revPBE run on PdPbF4 [I4/mcm] finished: calculated electronic band gap = 0.77 eV
revPBE run on Fe2Ni [P-3m1], +0.75% biaxial strain in the (10-10) plane finished: calculated electronic band gap = 0.00 eV
DFT (LDA) run on rock salt indium mononitride [Fm-3m] (remark: doubtful: the gap is so narrow that the bands may be crossed or inverted) finished: calculated electronic band gap = 0.09 eV; vs expt.: InN (phase not stated): band gap 0.7 eV (298 K, low doping, approximate)
hybrid DFT (HSE06) run on ReWSe2Te2 [P3m1] finished: calculated electronic band gap = 0.00 eV
revTPSS run on NiRu3GeSi3 [Pm], at the lattice parameters of Pt3NiGeSi3 finished: calculated electronic band gap = 0.00 eV
hybrid DFT (HSE06) run on In3Al5N8 [P3m1] finished: calculated electronic band gap = 1.47 eV
hybrid DFT (HSE06) run on Sn3ZrS8, 2D slab, biaxially strained in plane by +2.4% finished: calculated electronic band gap = 1.70 eV
hybrid DFT (HSE06) run on Sc3InN4 [Pm-3m], at 20 GPa finished: calculated electronic band gap = 1.07 eV
LAK run on ordered Hf0.25Zr0.75S2 [P-4m2], under 6 GPa finished: calculated electronic band gap = 1.16 eV
DFT (PBEsol) run on AlY3N4 [Pm] finished: calculated electronic band gap = 1.73 eV
PBE0@PBE run on HgCs2O2 [I4/mmm], +2% biaxial strain parallel to (001) finished: calculated electronic band gap = 4.31 eV
LDA (VWN) run on LiInO2 [I41/amd], +1% uniaxial strain along [001] finished: calculated electronic band gap = 1.88 eV; vs expt.: LiInO2 (I41/amd): optical gap 4.0 eV (from a Tauc plot, at an unstated temperature, by diffuse reflectance, on a powder)
PBE0 run on Cs2NaCoF6 [R-3m] finished: calculated electronic band gap = 4.67 eV
DFT (LDA) run on HfAl2CaO6 [Imm2] finished: calculated electronic band gap = 4.07 eV
RPBE run on SnCdPSb [R3m], at the lattice parameters of CdGePSb finished: calculated electronic band gap = 0.00 eV
GW (G0W0 from PBEsol) run on H2HfMoO6 [R-3] finished: calculated electronic band gap = 2.48 eV